Computed values

compound & space group & case & theory & remark & result & expt. \\
\hline
FePt5 & C2/m & +1% biaxial strain in the (100) plane & MEAM (force field) & - & E(ε) − E(0) 2.071 meV atom⁻¹; ⟨σ$_∥$⟩ (tension positive) 2.220 GPa & - \\
BiLuO$_6$Sr$_2$ & C2/m & -0.8% biaxial strain in the (010) plane & PBEsol & doubtful & hole effective mass (harmonic mean over directions) 1.432 m0 & - \\
Mo$_2$S$_4$Te$_2$V & P3m1 & - & rev-vdW-DF2 & - & cell volume per atom 20 Å³/atom & - \\
CdCs$_2$F$_6$Zn & Fm-3m & - & MN12-SX & - & computed smallest direct gap 5.711 eV & - \\
Au$_3$CsK$_2$Sb$_2$ & R-3m & - & PBEsol & without LO-TO splitting & top zone-centre optical mode 191 cm-1 & - \\
CaS$_3$Sn$_2$ & P-3m1 & - & r2SCAN & - & cell volume per atom 24 Å³/atom & - \\
Ge$_3$La$_3$Ru$_2$ & C2/m & - & PET-OMat-S (machine-learned potential) & - & B$_0$ 68 GPa & - \\
ClFRb & I4/mmm & - & M06-2X & - & computed energy gap 7.9 eV & - \\
SSc$_3$ & Cmcm & +3% uniaxial strain along [010], other dimensions held & r2SCAN & - & mean distance to the closest neighbouring atom 2.685 Å; shortest bond length from Sc to its first coordination sphere 2.676 Å; longest Sc bond length in the first coordination shell 2.809 Å & - \\
C12H12Br4CuN2 & P-1 & at 8 GPa & r²SCAN+D3(BJ) & - & cell volume per atom 10 Å³/atom & C12H12Br4CuN2 (P-1) at ambient pressure: volume 12.62 Å³/atom (120 K, diffraction) \\
C$_{20}$H$_{14}$N$_2$O$_8$ & P-1 & - & r²SCAN+D3(BJ) & - & frequency of the lowest Γ-point optical mode (negative values denote imaginary frequencies) 42.34 cm-1 & - \\
Mg$_3$S$_2$Se$_4$Zn$_3$ & P3m1 & at 2 GPa & WC & - & hole effective mass (harmonic mean over directions) 0.429 m0 & - \\
TiSeHBr & R3m & - & evGW0@r²SCAN & - & computed energy gap 2.2 eV & - \\
Ga$_2$O$_6$SnZn & R3 & - & AM05 & - & average electron effective mass 0.21 m0 & - \\
NbTaW$_2$ & Fm-3m & - & PET-MAD-S 1.6 (machine-learned potential) & - & B$_0$ 171 GPa & - \\
FeNi$_5$V$_2$ & Cmmm & on the lattice of V2FePt5 & r2SCAN & doubtful & net spin moment 0.1 μB per atom & - \\
NbPd$_4$Ta & Cmmm & -1% biaxial strain in the (001) plane & HSE06 & - & average DOS within approximately ±0.2 eV of the Fermi level 0.345 states/eV per atom; E(ε) − E(0) 4.711 meV atom⁻¹; ⟨σ$_∥$⟩ (tension positive) -4.800 GPa & - \\
As$_2$In$_5$P$_2$Sb & C2 & - & PBEsol+D3(BJ) & - & ΔH$_f$ -0.1 eV/atom & - \\
As$_3$Ba$_2$Cu$_3$Sr & R32 & R32 order with 42% unlike pairs & TM & doubtful: it includes the strain energy of another functional's geometry & ΔH$_f$ -0.8 eV/atom & - \\
gupeiite (triiron silicide) & - & -3% uniaxial strain along [111] & HSE06 & - & computed energy gap 0.0 eV & unstrained Fe3Si (Fm-3m): band gap 0 eV (metallic, no gap) \\
AgCd$_2$GaSe$_4$ & Cm & -1% biaxial strain in the (010) plane & SevenNet-0+D3(BJ) (machine-learned potential) & - & cell volume per atom 27 Å³/atom & - \\
yttrium pyrosilicate & Fd-3m & +0.5% uniaxial strain along [110] & r2SCAN & doubtful & hole effective mass (harmonic mean over directions) 1.495 m0 & - \\
LiHfIrSi & F-43m & - & SCAN+rVV10 & - & cell volume per atom 14 Å³/atom & - \\
I$_3$TlZn & C2/m & - & vdW-DF & - & average electron effective mass 0.41 m0 & - \\
S$_8$TiVZr$_2$ & P-3m1 & - & BEEF-vdW & - & ΔH$_f$ -1.3 eV/atom & - \\
C$_{18}$H$_{10}$Te$_4$ & P-1 & - & PET-OMat-S+D3(BJ) (machine-learned potential) & - & frequency of the lowest Γ-point optical mode (negative values denote imaginary frequencies) 32.87 cm-1 & - \\
Al3B2As4Sb & Cm & - & PET-MAD-S 1.6 (machine-learned potential) & - & frequency of the lowest Γ-point optical mode (negative values denote imaginary frequencies) 81.05 cm-1 & - \\
CsHgAlP2 & C2/m & - & r2SCAN & - & density 4.703 g/cm3; mean distance to the closest neighbouring atom 2.602 Å; lattice parameter a 14.59 Å; length of lattice vector b 4.102 Å; c 10.31 Å; lattice parameter β (conventional cell) 104.8 deg & - \\
As$_5$S$_3$SbSe$_6$ & Cm & +1.5% uniaxial strain along [100] & HSEsol & - & computed smallest direct gap 0.964 eV & - \\
Co$_5$Sb$_5$V$_4$ & I-4 & +1% biaxial strain in the (100) plane & PET-OMat-S (machine-learned potential) & - & cell volume per atom 17 Å³/atom & - \\
Cd$_6$O$_8$Ti & Fm-3m & at 6 GPa & PET-MAD-S 1.6 (machine-learned potential) & - & cell volume per atom 13 Å³/atom & - \\
perovskite manganese(II) titanate & - & - & r2SCAN & not the ground state & cell volume per atom 10 Å³/atom & MnTiO3 (R-3): volume 10.89 Å³/atom (diffraction) \\